Q: What does HSE06 hybrid DFT give for trigonal Mn3BeTe4 [#156] (on the lattice of BeCd3Te4)?
A: The calculated band gap is 1.8 eV.

Q: What does r2SCAN meta-GGA give for LaSbAs [P-6m2]?
A: The energy of formation is -0.8 eV/atom.

Q: What does HSE06 hybrid DFT give for AlB3P2As2 [P3m1] (-1% biaxial strain in the (0001) plane)?
A: The volume is 14 Å³/atom.

Task: estimate the HSE12s result for Mo2B3 [Imm2].
Answer: calculated band gap 0.0 eV

Task: estimate the HSE06 hybrid DFT result for triclinic VBiPbO5 [#2] (at 7.5 GPa).
Answer: calculated band gap 3.6 eV

Task: estimate the DFT (PBEsol) result for rhombohedral Rb4SSe [#166].
Answer: elastic constant C33 25.30 GPa, elastic constant C44 8.39 GPa, Poisson's ratio (Hill average) 0.304, longitudinal speed of sound in a polycrystal 2.891 km/s, transverse speed of sound in a polycrystal 1.534 km/s and elastic Debye temperature 149.6 K

Q: What does DFT (PBEsol) give for orthorhombic PbO2 (lead dioxide) [#62]?
A: The volume is 13 Å³/atom.
Experiment gives PbO2 (P42/mnm) a volume of 13.88 Å³/atom (diffraction).

Task: estimate the DFT (PBEsol) result for monoclinic Rb3Cs2H5 [#12] (remark: without LO-TO splitting).
Answer: top optical phonon 817 cm-1

Q: What does HSE06 hybrid DFT give for Al2PAsO8 [Cmmm] (on the lattice of Al2PSbO8)?
A: The calculated smallest direct gap is 2.828 eV.

Q: What does vdW-DF3-opt1 give for orthorhombic AlPt2Sc3 [#71]?
A: The volume is 19 Å³/atom.

Task: estimate the DFT (PBEsol) result for hexagonal ZrNiSn (zirconium nickel tin) [#186] (remark: doubtful).
Answer: phonon-limited resistivity at 300 K 40 μΩ cm

Task: estimate the DFT (PBEsol) result for GaAl2As3 [Imm2].
Answer: density 4.221 g/cm³, mean distance to the nearest neighbour 2.457 Å, lattice constant a 4.015 Å, lattice constant b 12.04 Å, lattice constant c 5.671 Å and mean distance from the As site to its 4 nearest neighbours 2.457 Å

Q: What does DFT (PBEsol) give for tetragonal Si4C3Ge [#121] (+0.5% uniaxial strain along [110])?
A: The lowest optical phonon at the zone centre (negative if imaginary) is 207.5 cm⁻¹.

Q: What does SevenNet-0 (machine-learned potential) give for tetragonal AgIr2Cd2Mg [#107] (remark: doubtful: it relaxed to a cell whose proportions differ from the given one's by over 8%)?
A: The energy of formation is 0.0 eV/atom.

Q: What does DFT (PBEsol) give for tetragonal Ga2Ag2Sc [#139] (remark: without LO-TO splitting)?
A: The top optical phonon is 275 cm-1.

Task: estimate the PET-OMAD-S (machine-learned potential) result for Zr2PtPdAl2 [P-6m2].
Answer: bulk modulus 135 GPa

Task: estimate the DFT (PBEsol) result for Cs2MgI2Cl2 [I4/mmm] (-1.5% uniaxial strain along [100]).
Answer: volume 36 Å³/atom

Task: estimate the r2SCAN+D3(BJ)-ATM result for tetragonal CaBa3Se4 [#123].
Answer: hole mass (harmonic mean over directions) 0.523 m_e

Q: What does DFT-LDA give for rhombohedral W3NbS8 [#166]?
A: The density of states within about 0.4 eV of the Fermi level is 0.387 states/eV per atom.

Task: estimate the optB88-vdW result for CsPdBr3 [C2/m].
Answer: hole mass (harmonic mean over directions) 2.027 m_e

Q: What does rVV10 give for Cu2CrBr6 [R-3] (on the lattice of Cu2MoBr6)?
A: The mean distance to the nearest neighbour is 2.402 Å and the mean distance from the Cr site to its 6 nearest neighbours is 2.543 Å.

Task: estimate the r2SCAN meta-GGA result for monoclinic Sn3Pd2Mg2Sr2Ge [#5].
Answer: density 5.978 g/cm³, mean distance to the nearest neighbour 2.815 Å, lattice constant a 6.417 Å, lattice constant b 11.75 Å, lattice constant c 6.378 Å and β of the conventional cell 90.81 °

Q: What does SG4 give for monoclinic AlAu2 [#12] (remark: doubtful: it relaxed to a cell whose proportions differ from the given one's by over 8%)?
A: The volume is 16 Å³/atom.

Task: estimate the WC result for cubic zinc telluride (+3% shear strain between [110] and [001]).
Answer: calculated band gap 1.1 eV
Experimentally, unstrained ZnTe (F-43m) has a band gap of 2.26 eV (298 K).

Task: estimate the MACE-MPA-0 (machine-learned potential) result for tetragonal GaCa5 [#123].
Answer: volume 36 Å³/atom

Q: What does DFT (PBEsol) give for hexagonal InTi5 [#189] (+1% biaxial strain in the (0001) plane)?
A: The density of states within about 0.2 eV of the Fermi level is 0.929 states/eV per atom, the energy relative to the unstrained cell is 2.357 meV/atom and the mean in-plane stress, positive in tension is 2.118 GPa.

Q: What does DFT (PBEsol) give for tetragonal Lu2Ba2O5 [#123] (at 12 GPa) (remark: without LO-TO splitting)?
A: The top optical phonon is 812 cm-1.

Task: estimate the HSE06 hybrid DFT result for hexagonal RhV2C [#194] (remark: doubtful: it includes the strain energy of another functional's geometry).
Answer: energy of formation -0.6 eV/atom

Task: estimate the HSE06 hybrid DFT result for trigonal PbGe12Si3 [#156].
Answer: volume 23 Å³/atom

Task: estimate the HSE06 hybrid DFT result for tetragonal GaYCu2Se4 [#121] (on the lattice of Cu2InGaSe4).
Answer: calculated smallest direct gap 2.170 eV

Q: What does PET-OMAD-S (machine-learned potential) give for tetragonal W2B (ditungsten boride) [#140] (+1.5% uniaxial strain along [100])?
A: The energy relative to the unstrained cell is 3.361 meV/atom and the uniaxial stress, positive in tension is 5.819 GPa.

Task: estimate the MACE-MPA-0 (machine-learned potential) result for monoclinic ZnAg2SiS3Se [#8].
Answer: lowest optical phonon at the zone centre (negative if imaginary) 44.82 cm⁻¹